Computed values

Task: estimate the PBEsol+D3(BJ) result for NaAlSi (P4/nmm) (biaxial ε∥ = -2%, (001) plane).
Answer: computed band gap 0.00 eV
In the lab, unstrained NaAlSi (P4/nmm) shows a band gap of 0 eV (a metal, no gap).

Task: estimate the HSE06 result for Sr2GeO2S2 (C2/m) (on the lattice of Sr2SnO2S2).
Answer: computed band gap 2.80 eV

Task: estimate the LDA result for PdAu2F5 (C2/m) (under uniaxial strain of +1% in the [100] direction).
Answer: computed band gap 0.00 eV

Task: estimate the LDA result for WO3 (P6322) (at the lattice parameters of TeO3).
Answer: computed band gap 1.72 eV
When unstrained WO3 (P21/c) is measured, the band gap is 2.8 eV (approximate).

Task: estimate the r2SCAN+rVV10 result for ZrSn2S6 (P-31c).
Answer: computed band gap 0.99 eV

Task: estimate the DSH result for cyclohexasulfur (S).
Answer: computed band gap 4.25 eV
Experiment gives S (Fddd) a band gap of 2.6 eV (300 K).

Task: estimate the r2SCAN result for GeSi6C (Amm2) (-1.5% uniaxial strain along [001]).
Answer: computed band gap 0.00 eV

Task: estimate the HSE06 result for LuCu2As2 (P-3m1).
Answer: computed band gap 0.00 eV

Task: estimate the optPBE-vdW result for Ta6Al7 (R-3m) (-1% uniaxial strain along [11-20]).
Answer: computed band gap 0.00 eV

Q: What does MGGAC give for C4H10 (P21/c) ((001) biaxial strain, ε∥ = -3.6%, ε⊥ = 0)?
A: The computed band gap is 8.17 eV.

Task: estimate the PBEsol result for NaLiSc2S4 (P3m1) (-4.5% biaxial strain in the (0001) plane).
Answer: computed band gap 0.87 eV

Q: What does r2SCAN give for Cd2GeSiN4 (I-42m) (biaxial ε∥ = +3%, (001) plane)?
A: The computed band gap is 0.68 eV.

Task: estimate the rev-vdW-DF2 result for TeCl4 (I41/amd).
Answer: computed band gap 2.89 eV

Task: estimate the vdW-DF2 result for Cr2TaNbC4 (P2/m).
Answer: computed band gap 0.00 eV

Q: What does r2SCAN give for La6GeTe3S2 (C2/m) (under uniaxial strain of -1.2% in the [010] direction)?
A: The computed band gap is 0.00 eV.

Q: What does DD-r2SCANH give for Be2Zn3S3Te2 (R3m) (+3.6% [0001]/[1-100] shear strain)?
A: The computed band gap is 1.94 eV.